DFT results

[PBEsol+D3] monoclinic Ga₃AlP₂As₂ (space group #8), (010)-oriented surface, 4.0-Å-thick slab: valence band maximum below the vacuum level = 5.5 eV
[DFT-PBEsol] H₃OCl, substitutional sulfur on the oxygen site (SO) in a sheet, 1 in every 4 substituted (remark: doubtful: it relaxed to a cell whose proportions differ from the given one's by over 8%): valence band maximum below the vacuum level = 7.5 eV
[DFT-PBE] rock-salt zinc(II) oxide (space group #225), (001)-oriented surface, 4.3-Å-thick slab: valence band maximum below the vacuum level = 5.2 eV [experiment: ZnO (P63mc): ionisation energy 7.47 eV]
[DFT-PBEsol] Si4CGe3 (space group Cm), (010) surface, 3.7 Å film: valence band maximum below the vacuum level = 5.2 eV
[HSE06@PBE] zinc-blende BP (space group F-43m), (110) surface, 6.4 Å film: valence band maximum below the vacuum level = 6.2 eV
[revTPSS] wurtzite boron nitride, (10-10)-oriented surface, 8.9-Å-thick slab: valence band maximum below the vacuum level = 6.3 eV
[r2SCAN+D3(BJ)] WMoS2Se2 (space group Cm), sheet, 3 layers (remark: doubtful): valence band maximum below the vacuum level = 4.0 eV
[PBE+D3(BJ)] trigonal CuI (cuprous iodide) (space group #156), ultrathin sheet, 3 ML: valence band maximum below the vacuum level = 4.7 eV [experiment: CuI (F-43m): ionisation energy 6 eV (photoemission threshold)]
[DFT-r2SCAN] β-tin(IV) nitride, (0001)-oriented surface, 3.5-Å-thick slab: valence band maximum below the vacuum level = 6.3 eV [experiment: Sn3N4 (Fd-3m): ionisation energy 5.9 eV (film)]
[DFT-r2SCAN] rock-salt BaSe (space group Fm-3m), (001) surface, 13.3 Å film: valence band maximum below the vacuum level = 4.4 eV [experiment: BaSe (cubic, Fm-3m): ionisation energy 4.7 eV (298 K, photoelectric threshold)]
[HSE06@PBE] Li2GeWO6 (space group R-3), (11-20) surface, 10.1 Å film: valence band maximum below the vacuum level = 7.9 eV
[HSE06@PBE] zinc-blende GaAs (space group F-43m), (110) surface, 18.1 Å film: valence band maximum below the vacuum level = 5.2 eV [experiment: ionisation energy 5.49 eV ((110) face, photothreshold)]